| Compound | Space group | Theory | Atomic volume [Å³ per atom] | experimental value |
|---|---|---|---|---|
| monoclinic Ni₃Mn₂Si₃ | P2₁/m | r2SCAN | 12.1 | - |
| hexagonal Sn₃TiSb₅ | P6̄2m | r2SCAN+rVV10 | 26.2 | - |
| monoclinic Au₃LaC₃ | P2₁/m | r2SCAN | 16.9 | - |
| monoclinic HgBaGe₂O₆ | C2/c | r2SCAN | 16.0 | - |
| La5Si3O | I4/mcm | r2SCAN | 26.1 | - |
| cubic Ti₂O₃ | Ia3̄ | r2SCAN | 10.7 | Ti2O3 (R-3c): volume 10.44 Å³/atom (diffraction) |
| triclinic InCu₃O₃ | P1̄ | r2SCAN+rVV10 | 12.2 | - |
| orthorhombic ZrCo₃O₅ | Pca2₁ | r2SCAN+U | 11.6 | - |
| monoclinic HfNiYN₃ | C2/m | r2SCAN | 11.4 | - |
| orthorhombic GaLaCa₂S₅ | Cmc2₁ | r2SCAN | 22.6 | - |
| orthorhombic MnBeF₆ | Imm2 | r2SCAN+U | 12.8 | - |
| K2NiF4-type ZrBa₂O₄ | - | r2SCAN | 16.9 | volume 17.16 Å³/atom (diffraction) |
| monoclinic VMg₂O₃ | Cm | r2SCAN+U | 9.6 | - |
| La2NiTcO6 | P21/c | r2SCAN | 12.4 | - |
| tetragonal InRbO₂ | I4̄2d | r2SCAN+rVV10 | 18.8 | - |
| orthorhombic NbSc₂O₅ | Pmmn | r2SCAN | 11.2 | - |
| LiCuMg6O8 | Fm-3m | r2SCAN+U | 9.1 | - |
| monoclinic CdScCeH₇ | C2/m | r2SCAN | 9.9 | - |
| Cu2ZnO4 | I41/a | r2SCAN+U | 9.7 | - |
| BaRh2Ge2As4 | P-3m1 | r2SCAN | 20.5 | - |
| triclinic Nb₂TaO₅ | P1̄ | r2SCAN | 13.1 | - |
| tetragonal LaBaGe₃ | I4̄2d | r2SCAN | 29.1 | - |
| cubic InFeRh₂ | Fm3̄m | r2SCAN | 14.9 | - |
| Nb2SiC | P63/mmc | r2SCAN | 13.9 | - |